Within r2SCAN meta-GGA, N_O (3-fold site) in M-gadolinium orthoniobate (1 of 16 replaced) is found to have a computed largest eigenvalue gap in the neighborhood of the Fermi level of 2.251 eV and a computed energy of the lowest unoccupied state relative to the highest occupied state of 1.178 eV. As measured, undoped GdNbO4 (monoclinic fergusonite, C2/c) has a band gap of 4.93 eV (powder, UV-vis diffuse reflectance).
TiScN(100) surface (space group Pnma) (8.0 Å thick layer) was studied in r2SCAN meta-GGA (remark: doubtful: the cells may differ in a second way, such as a distortion that only some of them made, so their differences needn't come from the stated change), where its work function φ equals 3.21 eV.
Neutral V_Ta in MoNbTa2Se8 (space group Imm2) (supercell size: 24 atoms) was studied in r2SCAN meta-GGA, where its electronic DOS in a window of about ±0.4 eV centered on the Fermi energy equals 0.463 states/eV per atom.
Within GGA-PBEsol, neutral V_Al (next to 8 Al and 6 Cr) in Al4Cr3 (space group I4/mmm) (supercell size: 35 atoms) is found to have an electronic DOS in a window of about ±0.4 eV centered on the Fermi energy of 0.630 states/eV per atom, a spin polarisation of the electronic states near the Fermi level of -3.52 %, a cell spin magnetic moment of 8.965 μ_B and a maximum local spin moment of 1.895 μ_B.
Within GGA-PBEsol, a (11-20)-cut slab of PdPtLa2 (approx. thickness: 8 Å, orientation: {110} (parent cubic basis), substitution: Gd for outermost La) is found to have a spin polarisation of the electronic states near the Fermi level of -55.34 % and a maximum local spin moment of 6.953 μ_B.
Within DFT-LDA, AgRuZrSc(110) surface (space group P4mm) (4.5 Å thick layer) (remark: doubtful: it includes the strain energy of another functional's geometry) is found to have a surface formation energy of 1.53 J/m².
Within r2SCAN meta-GGA, Sc2MnAgC (space group P4/mmm) (remark: not the ground state) is found to have an electronic DOS in a window of about ±0.4 eV centered on the Fermi energy of 0.499 states/eV per atom, a spin polarisation of the electronic states near the Fermi level of -2.16 % and a maximum local spin moment of 3.245 μ_B.
Within HSE06 hybrid DFT, Al2GaV5(100) surface (space group I4/mmm) (9.1 Å thick layer) (remark: doubtful: it includes the strain energy of another functional's geometry) is found to have a surface formation energy of 2.15 J/m².
Within DFT-LDA, PbIn2F4 (space group I4/mmm) is found to have an electron band mass of 0.26 mₑ.
Within HSE06 hybrid DFT, Zr substituting for Ta in TiTaMo2 (space group P4/mmm) (1 in 8) is found to have an electronic DOS in a window of about ±0.4 eV centered on the Fermi energy of 1.067 states/eV per atom.
Within vdW-DF3-opt1, neutral V_Cu (next to 12 Au) in Cu3Au8 (space group C2/m) (supercell size: 33 atoms) is found to have an electronic DOS in a window of about ±0.4 eV centered on the Fermi energy of 0.297 states/eV per atom.
Within DD-r2SCANH, Sr_Ba in Al2CaBa2P4 (space group C2/m) (doped with 8.33% strontium) is found to have a computed largest eigenvalue gap in the neighborhood of the Fermi level of 1.342 eV and a computed energy of the lowest unoccupied state relative to the highest occupied state of 1.342 eV.
Within r2SCAN meta-GGA, Al3ZnTi2(10-10) surface (space group P63/mmc) (4.4 Å thick layer) is found to have a surface formation energy of 1.73 J/m².
Within BEEF-vdW, Sn3AuSb(001) surface (space group P21/c) (5.9 Å thick layer) is found to have a work function φ of 4.28 eV.
Mo2V(001) surface (space group C2/m) (8.7 Å thick layer) was studied in r2SCAN+rVV10, where its work function φ equals 4.69 eV.
V2HfO6 (space group C2/m) was studied in HISS, where its reciprocal of the direction-averaged inverse hole effective mass equals 3.013 mₑ and its maximum local spin moment equals 0.794 μ_B.
Within HSE06 hybrid DFT, HfCu2Tl2S4(010) surface (space group C2/m) (7.4 Å thick layer) is found to have a computed direct gap Eg,dir of 2.411 eV.
Within r2SCAN meta-GGA, Ti_Ru in RuYSi (space group P4/nmm) (1 of 8 replaced) is found to have a lattice constant a of 4.186 Å, a unit-cell parameter c of 6.611 Å, an average distance from the impurity site to the 4 nearest atoms of 2.555 Å and a volume change per atom of 0.637 %.
The (010) surface of Ni5Ge (space group Cmmm) (20.7 Å film) was studied in r2SCAN meta-GGA, where its magnetic moment equals 0.29 μB per atom.
Cd_Ag (site 3 of 3) in CuAg2 (space group C2/m) (1 of 24 replaced) was studied in SG4 (remark: doubtful: it includes the strain energy of another functional's geometry), where its energy of substitution equals -0.31 eV.
LaPTe(010) surface (space group Pnma) (6.0 Å thick layer) was studied in GGA-PBEsol, where its work function φ equals 4.00 eV.
Within HSE12, Rh5Cu2 (space group Immm) is found to have an electronic DOS in a window of about ±0.4 eV centered on the Fermi energy of 0.671 states/eV per atom.
Within GGA-PBEsol, SrYCuSe3 (space group P21/m) is found to have a lowest zone-centre optic mode frequency (negative when imaginary) of 49.43 cm⁻¹.
Within DD-RSH-CAM, neutral V_K (8-fold site) in tetrapotassium cadmium hexachloride (K4CdCl6) (space group R-3c) (supercell size: 44 atoms) (remark: doubtful: the k-mesh, or the interpolation on it, may be too coarse) is found to have a computed largest eigenvalue gap in the neighborhood of the Fermi level of 6.434 eV and a computed energy of the lowest unoccupied state relative to the highest occupied state of 1.129 eV.
Neutral v_Rh (14-fold site) in Rh5VMg2B2 (space group P4/mbm) (supercell size: 40 atoms) was studied in HSE06 hybrid DFT (remark: doubtful: a label or description may not fit the structure that was computed), where its electronic DOS in a window of about ±0.4 eV centered on the Fermi energy equals 0.244 states/eV per atom, its spin polarisation of the electronic states near the Fermi level equals 11.07 %, its cell spin magnetic moment equals 5.621 μ_B and its maximum local spin moment equals 1.667 μ_B.
Within DFT-LDA, Ga2V6CN (space group C2/m) is found to have an electronic DOS in a window of about ±0.4 eV centered on the Fermi energy of 0.744 states/eV per atom.
RbAgO2 (space group Cmcm) was studied in GGA-PBEsol, where its ΔHf equals -0.72 eV atom⁻¹.
SnZn2As3(010) surface (space group Cc) (18.3 Å thick layer) was studied in DFT-LDA (remark: doubtful: it includes the strain energy of another functional's geometry), where its surface formation energy equals 0.80 J/m².
Within EV93, a sheet of HfPt4S4Se6 (space group Cm) (2 layers) (remark: doubtful) is found to have an ionization potential of 4.99 eV.
Within DFT-LDA, Au3Sb2(010) surface (space group Ibam) (17.0 Å thick layer) (remark: doubtful: it includes the strain energy of another functional's geometry) is found to have a surface formation energy of 0.72 J/m².
Within HISS+SOC, AlTa3(010) surface (space group Cmcm) (14.2 Å thick layer) is found to have a computed energy gap of 0.00 eV. In the lab, bulk AlTa3 (phase not stated) shows a band gap of 0 eV (metallic, no gap).
Within HSE03, the (100) surface plane of chromium diphosphide (CrP2) (space group C2/m) (14.1 Å thick layer) is found to have a computed energy gap of 0.00 eV.